Computed values

AlIn2N3 (I-4m2) was studied in PBEsol, where its minimum optical phonon frequency ω_min at the Γ point (imaginary modes negative) equals 103.4 cm^-1, its average lattice thermal conductivity at 300 K equals 69.94 W m⁻¹ K⁻¹, its κL (⊥ c, 300 K) equals 80.88 W m⁻¹ K⁻¹ and its κl,avg (300 K, no isotope scattering) equals 70.51 W m⁻¹ K⁻¹.

zinc monoxide (ZnO) (F-43m) (at 2 GPa) was studied in PBEsol, where its mean atomic volume equals 11.7 A^3/atom. Experiment gives ZnO (P63mc) at ambient pressure a volume of 11.80 Å³/atom (diffraction).